Simulation summary

GGA-PBEsol gives cubic barium metastannate (Pm-3m) a cell parameter a of 4.122 Å. Measurements on BaSnO3 (Pm-3m) find a = 4.118 Å (powder X-ray diffraction).

GGA-PBEsol predicts that KLi2NiO2 (I4/mmm) has a cell parameter a of 4.067 Å, a cell parameter along the c axis of 9.144 Å, a ρ of 3.155 g/cc, an average nearest-neighbour interatomic distance of 2.048 Å and an average distance from Li to its 4 nearest neighbors of 2.101 Å.

HSE gives WInO4 (P-3m1) a cell parameter a of 5.894 Å, a cell parameter along the c axis of 7.572 Å, a ρ of 5.286 g/cc, an average nearest-neighbour interatomic distance of 1.903 Å and an average distance from In to its 6 nearest neighbors of 2.579 Å.

r²SCAN gives Ir replacing In (Ir(In)) in NaCl-type indium monophosphide (25% Ir) a cell parameter a of 5.443 Å, an average nearest-neighbor distance at the 6-coordinate dopant site of 2.725 Å and a relative change in volume per atom of -2.825 %.

r²SCAN gives Mn replacing Co (Mn(Co)) in LaCoIn5 (P4/mmm) (1 in 4) (remark: doubtful) a cell parameter a of 4.694 Å, a cell parameter along the c axis of 7.628 Å, an average nearest-neighbor distance at the 8-coordinate dopant site of 2.816 Å and a relative change in volume per atom of 2.495 %.

GGA-PBEsol predicts that Ni replacing Au (Ni(Au)) in UAu2Sn (R-3m) (1 in 16) has a cell parameter a of 4.886 Å, a cell parameter along the c axis of 11.94 Å, an average nearest-neighbor distance at the 8-coordinate dopant site of 2.886 Å and a relative change in volume per atom of -1.272 %.

r²SCAN gives In2Al3As3Sb2 (Imm2) a cell parameter a of 4.270 Å, a lattice parameter b of 4.274 Å and a cell parameter along the c axis of 30.13 Å.

r²SCAN predicts that rocksaline MgMoN2 has a cell parameter a of 2.911 Å, a cell parameter along the c axis of 10.52 Å, a ρ of 6.379 g/cc, an average nearest-neighbour interatomic distance of 2.127 Å and an average distance from Mo to its 6 nearest neighbors of 2.120 Å. In the lab, it shows a = 2.924 Å (powder XRD).